DFT results

At the HSE06 level, AlGa<sub>4</sub>N<sub>4</sub>As (I-4m2) (remark: without LO-TO splitting) shows a top optical phonon of 688 cm-1.

According to PBEsol, SnAg<sub>2</sub>CaSe<sub>4</sub> (I-4) has a density of 5.010 g/cm³, a mean distance to the nearest neighbour of 2.607 Å, a lattice constant a of 6.025 Å, a lattice constant c of 12.61 Å and a mean distance from the Ca site to its 4 nearest neighbours of 2.816 Å.

According to r2SCAN, Mg2Si (Fm-3m) (+4.5% shear strain between [001] and [110]) has an energy relative to the unstrained cell of 6.800 meV/atom and a shear stress of 2.289 GPa.

At the PBEsol+DMFT level, Co5Al4Si (P4/mmm) shows a largest lasting moment of a d shell in the paramagnet of 0.247 μB, a largest instantaneous moment of a d shell of 1.325 μB and a mass enhancement of the quasiparticles of 1.452.

At the r2SCAN level, ScHgRbF<sub>6</sub> (P312) (uniaxially strained by -2.4% along [11-20]) shows a lattice constant a of 5.938 Å, a density of 4.281 g/cm³, a mean distance to the nearest neighbour of 2.145 Å, a shortest distance from Rb to its first shell of neighbours of 2.825 Å, a longest distance from Rb to its first shell of neighbours of 2.848 Å and a mean transverse strain of 1.128 %.

According to rev-vdW-DF2, Ge<sub>2</sub>SnS<sub>2</sub>Te (P3m1) has an energy of formation of -0.35 eV/atom.

At the r2SCAN level, SrLiNaSiO<sub>4</sub> (I-4) (-3% biaxial (001) strain at constant perpendicular cell length) shows a static permittivity of 7.8.

According to WC, ZnCuPtSc (I-4m2) (at the lattice parameters of ScPtPdZn) has a density of states within about 0.2 eV of the Fermi level of 0.610 states/eV per atom and a mean Fermi velocity of 4.426 10⁵ m/s.

According to HSE06, Sc<sub>2</sub>AsTe (P6<sub>3</sub>/mmc) has a lowest optical phonon at the zone centre (negative if imaginary) of 82.80 cm⁻¹.

At the optPBE-vdW level, ordered InP<sub>0.75</sub>Sb<sub>0.25</sub> (Amm2) (remark: without LO-TO splitting) shows a top optical phonon of 288 cm-1.

At the PBEsol level, CsIrSe2 (R-3m, No. 166) (on the lattice of CsIrS2) (remark: without LO-TO splitting) shows a top optical phonon of 255 cm-1.

At the HSE06 level, GaZr<sub>2</sub>P (R-3m) shows a volume of 19.2 Å³/atom.

At the PBEsol level, Zn<sub>2</sub>MgSe<sub>3</sub> (P6<sub>3</sub>mc) shows a theoretical band gap of 1.49 eV.

At the SCAN+rVV10 level, AlGa3C2O2 (Fmm2) (remark: doubtful) shows a hole mass (harmonic mean over directions) of 0.521 m_e.

At the PBEsol level, Sn<sub>3</sub>AgCa (I4mm) shows a volume of 26.8 Å³/atom.

At the r2SCAN level, GaFe (Cmcm) (remark: not the ground state; without LO-TO splitting) shows a top optical phonon of 280 cm-1.

According to PBEsol, ZrSi<sub>4</sub>C<sub>5</sub> (I-4) has an elastic Debye temperature of 745.8 K.

According to HSE06, orthorhombic CuSrO<sub>2</sub> (ε<sub>biax</sub> = -1% in the (010) plane) (remark: doubtful: a missing or small moment may come from starting with too little spin, or none) has a density of states within about 0.2 eV of the Fermi level of 0.129 states/eV per atom.

At the GAM level, InPd<sub>2</sub>Ti (Fm-3m) shows an energy of formation of -0.53 eV/atom.

At the PBEsol level, GaKAsH (P3m1) shows a mean electron mass of 0.08 m_e.

At the vdW-DF2 level, Ru<sub>2</sub>Sc<sub>3</sub>Zn (P4/mmm) shows a density of states within about 0.2 eV of the Fermi level of 0.689 states/eV per atom.

According to r2SCAN, PtCo<sub>5</sub>Mo<sub>2</sub> (Amm2) has a density of 11.64 g/cm³, a mean distance to the nearest neighbour of 2.504 Å, a lattice constant a of 4.196 Å, a lattice constant b of 5.234 Å, a lattice constant c of 8.859 Å and a mean distance from Co to its 12 nearest neighbours of 2.577 Å.

At the r2SCAN level, Pd<sub>2</sub>Rb<sub>3</sub>CsTe<sub>4</sub> (C2) (remark: doubtful) shows a mean electron mass of 0.51 m_e.

At the PBEsol level, Pb<sub>3</sub>ZnS<sub>4</sub> (C2/m) shows an energy of formation of -0.51 eV/atom.

According to BLYP, WHfSi<sub>2</sub>C<sub>4</sub> (P3m1) has a density of states within about 0.2 eV of the Fermi level of 0.317 states/eV per atom.

At the LAK level, BaAgC2 (P4/mmm) (remark: doubtful) shows a mean Fermi velocity of 2.225 10⁵ m/s.

At the HSE06 level, antimony phosphate (SbPO<sub>4</sub>) (Cmcm) (remark: doubtful) shows a hole mass (harmonic mean over directions) of 0.649 m_e.

According to LDA, ordered CdS<sub>0.25</sub>Se<sub>0.75</sub> (Pm) (ε<sub>biax</sub> = +0.8% in the (001) plane) has an energy relative to the unstrained cell of 0.697 meV/atom and a mean in-plane stress, positive in tension of 0.624 GPa.

According to SevenNet-l3i5 (machine-learned potential), zirconium silicate (ZrSiO<sub>4</sub>) (I4<sub>1</sub>/amd) has a volume of 11.3 Å³/atom. When it is measured, the volume is 10.90 Å³/atom (diffraction).

According to HSE06, LuCoZn (Imma) (remark: without LO-TO splitting) has a top optical phonon of 274 cm-1.

According to HSE06, rhombohedral thallium tin triiodide (TlSnI3) (R-3, no. 148) has a theoretical band gap of 2.84 eV.

According to PET-MAD-S 1.6 (machine-learned potential), Li<sub>2</sub>Cs<sub>2</sub>SSe (P4mm) has an elastic constant C44 of 14.44 GPa, a Poisson's ratio (Hill average) of 0.228, a longitudinal speed of sound in a polycrystal of 3.217 km/s, a transverse speed of sound in a polycrystal of 1.910 km/s and an elastic Debye temperature of 209.1 K.